Calculated properties

| Crystal | Symmetry | System | Theory | Remark | Result | measured |
|---|---|---|---|---|---|---|
| NiTiSb | P4/nmm, #129 | - | HISS+SOC | - | volume per atom 16.2 A^3/atom | NiTiSb (F-43m): volume 16.87 Å³/atom (diffraction) |
| ordered AgGaS1.5Te0.5 | P3m1, #156 | same cell size and shape as In2Ga2S3Te | HSE06+D3(BJ) | - | DOS within ~0.2 eV of E_F 0.321 states/eV per atom | - |
| ordered Mg0.5Cd0.5Se0.25S0.75 | Imm2, #44 | - | DFT-r2SCAN | - | harmonic average of the effective mass of holes over crystal directions 0.466 m_0; largest normal-mode wavenumber at the simulation cell's Brillouin-zone center 280.2 cm⁻¹; formation energy referenced to the I41/amd phases of MgCdS2 and MgCdSe2 10.33 meV/atom | - |
| Ga2AuLa3 | P4/mmm, #123 | -2.25% biaxial strain in (001), no Poisson relaxation | DFT-HSE06 | without LO-TO splitting | maximum zone-center phonon frequency (no LO-TO splitting) 139 cm⁻¹ | - |
| SrAg5 | P6/mmm | on the lattice of SrMg5 | vdW-DF2 | - | DOS within ~0.2 eV of E_F 0.426 states/eV per atom | - |
| Pd4Mo | R-3m, #166 | - | EAM (force field) | - | lowest optical phonon frequency at Γ (imaginary shown as negative) 45.05 cm⁻¹ | - |
| PtAg8 | I4/mmm | - | DFT (LDA) | - | E_f -0.01 eV atom⁻¹ | - |
| RuWNbC3 | Cm, #8 | - | PET-OMAD-S (machine-learned potential) | - | E_f -0.04 eV atom⁻¹ | - |
| ScTeSe | Cm, #8 | - | DFT-HSE06 | - | volume per atom 24.3 A^3/atom | - |
| BaPbWO6 | P312 | at 4 GPa | DFT-HSE06 | - | calculated smallest direct gap 2.731 eV | - |
| NbTa2C2Si | I4mm, #107 | - | PET-MAD-S 1.6 (machine-learned potential) | - | elastic stiffness constant C44 57.95 GPa; ν_VRH 0.305; isotropic aggregate V_P 5.756 km s⁻¹; polycrystalline shear wave velocity 3.050 km s⁻¹; elastic-constant Debye temperature T_D 421.9 K | - |
| TaK3SeTe3 | R3m, #160 | - | DFT-r2SCAN | - | a-axis lattice constant 12.21 Å; c-axis lattice parameter 7.080 Å; crystallographic density D_x 4.142 g/cc; mean nearest-neighbor separation 2.805 Å | - |
| NiRh3Ca2 | R-3m, #166 | - | DFT-r2SCAN | - | lowest optical phonon frequency at Γ (imaginary shown as negative) 102.8 cm⁻¹ | - |
| delafossite CuYO2 | R-3m, #166 | +1.6% (0001) biaxial strain | DFT-PBEsol | - | strain energy E_s 4.290 meV/atom; average of the two in-plane principal stresses (tension taken as positive) 2.989 GPa | - |
| Al2NaKPo3Te | C2, #5 | - | DFT-HSE06 | - | E_f -0.71 eV atom⁻¹ | - |
| GaAg2LuS4 | I-4, #82 | - | DFT-r2SCAN | - | volume per atom 23.6 A^3/atom | - |
| Sn2Sb2STe4 | P-3m1, #164 | - | rVV10 | - | elastic stiffness constant C44 30.49 GPa; ν_VRH 0.252 | - |
| ordered Hf1.5Ti0.5Sn | Fmm2, #42 | - | DFT-r2SCAN | - | DOS within ~0.2 eV of E_F 0.370 states/eV per atom; G_VRH 63.16 GPa; Hill-averaged Young's modulus 160.8 GPa; ν_VRH 0.273; isotropic aggregate V_P 4.367 km s⁻¹; polycrystalline shear wave velocity 2.440 km s⁻¹ | - |
| Sc2Ru2Al | Immm | - | DFT-PBEsol | - | DOS within ~0.2 eV of E_F 0.690 states/eV per atom | - |
| ordered Ba1.5Sr1.5BPO3 | P-6m2, #187 | - | DFT-r2SCAN | - | largest normal-mode wavenumber at the simulation cell's Brillouin-zone center 1233 cm⁻¹; formation energy referenced to the P63/mmc phases of Sr3BPO3 and Ba3BPO3 18.77 meV/atom | - |
| Mo2Si3C5 | R3m, #160 | +2% biaxial strain in (0001), no Poisson relaxation | DFT-PBEsol | - | lowest optical phonon frequency at Γ (imaginary shown as negative) 76.16 cm⁻¹ | - |
| InCuZr6 | Pm-3, #200 | - | DFT-PBEsol | - | ν_VRH 0.286; isotropic aggregate V_P 4.958 km s⁻¹; polycrystalline shear wave velocity 2.714 km s⁻¹; elastic-constant Debye temperature T_D 329.4 K | - |
| Sr2FeO2F2 | I4/mmm | - | MACE-MPA-0 (machine-learned potential) | - | elastic stiffness constant C44 28.19 GPa; ν_VRH 0.286; isotropic aggregate V_P 5.401 km s⁻¹; polycrystalline shear wave velocity 2.956 km s⁻¹; elastic-constant Debye temperature T_D 392.4 K | - |
| zircon-type lutetium(III) phosphate | I41/amd, #141 | - | DFT-r2SCAN | - | elastic stiffness constant C44 87.73 GPa; ν_VRH 0.293; isotropic aggregate V_P 6.440 km s⁻¹; polycrystalline shear wave velocity 3.482 km s⁻¹; elastic-constant Debye temperature T_D 512.8 K | C44 84.6 GPa (Brillouin scattering), Poisson's ratio 0.31 (Hill average of elastic constants measured by Brillouin scattering), longitudinal speed of sound 6.4 km/s (as a Hill average, from the elastic constants), transverse speed of sound 3.35 km/s (as a Hill average, from the elastic constants), Debye temperature 495.1 K (single crystal, from elastic constants) |
| ZnCaCl4 | I41/a, #88 | - | DFT-r2SCAN | doubtful | harmonic average of the effective mass of holes over crystal directions 1.689 m_0 | - |
| HfSe | P-6m2, #187 | - | DFT-HSE06 | - | lowest optical phonon frequency at Γ (imaginary shown as negative) 217.0 cm⁻¹ | - |
| SrAgZn | P4/nmm | - | DFT-HSE06 | - | DOS within ~0.2 eV of E_F 0.538 states/eV per atom | - |
| SnCaI4 | C2/m, #12 | - | r²SCAN+rVV10 | - | crystallographic density D_x 4.548 g/cc; mean nearest-neighbor separation 3.140 Å; a-axis lattice constant 15.94 Å; b 4.470 Å; c-axis lattice parameter 7.818 Å; conventional unit cell angle β 119.1 ° | - |
| AcLiPH | P4/nmm, #129 | - | mBEEF | - | calculated E_gap 1.16 eV | - |
| MgHfP2 | R-3m | - | DFT-r2SCAN | - | DOS within ~0.4 eV of E_F 0.132 states/eV per atom; largest normal-mode wavenumber at the simulation cell's Brillouin-zone center 345.3 cm⁻¹ | - |
| B5N3P2 | Cm | - | DFT-PBEsol | - | volume per atom 9.9 A^3/atom | - |
| LiO | P-62m | +1% uniaxial strain along [1-100] | PBEsol0 | - | calculated E_gap 4.79 eV | unstrained LiO (P63/mmc): optical gap 3.0 eV (powder, 295 K, UV/Vis diffuse reflectance) |